DFT results

| formula | symmetry | case | theory | remark | result | measured |
|---|---|---|---|---|---|---|
| Ga6P2As3Sb | P-4m2 | - | r²SCAN | without LO-TO splitting | top zone-centre optical mode 360 1/cm | - |
| Si | P21/m | at 8 GPa | GFN1-xTB (tight binding) | - | volume per atom 20.8 Å^3/atom | Si (Fd-3m) at ambient pressure: volume 20.02 Å³/atom (diffraction) |
| CdHfO3 (cadmium hafnate) | Cmcm | - | LDA | doubtful: it includes the strain energy of another functional's geometry | E_f -2.69 eV atom⁻¹ | - |
| Pt3Mg | Pm-3m | - | RPA@r2SCAN | - | E_f -0.60 eV atom⁻¹ | formation enthalpy -178 kJ/mol, or -0.461 eV per atom (at 298 K, by solution calorimetry) |
| KBeSb | P63/mmc | - | TASK | - | conduction-band effective mass 0.51 mₑ | - |
| Ga2Al3O8 | C2/m | (010) in-plane biaxial strain of +2%, no out-of-plane cell relaxation | LDA | - | mean density of states in a window of roughly ±0.4 eV centred on EF 0.415 states/eV per atom | - |
| Ba2SnNbO6 | Fm-3m | - | r²SCAN | - | volume per atom 14.9 Å^3/atom | - |
| CsAgO2 | C2/c | - | SevenNet-l3i5 (machine-learned potential) | - | G_VRH 8.74 GPa; E_Hill 23.40 GPa; ν (Hill average) 0.338; polycrystalline P-wave velocity 2.845 km/s; aggregate shear-wave velocity VS 1.406 km/s; ΘD (elastic) 159.4 K | - |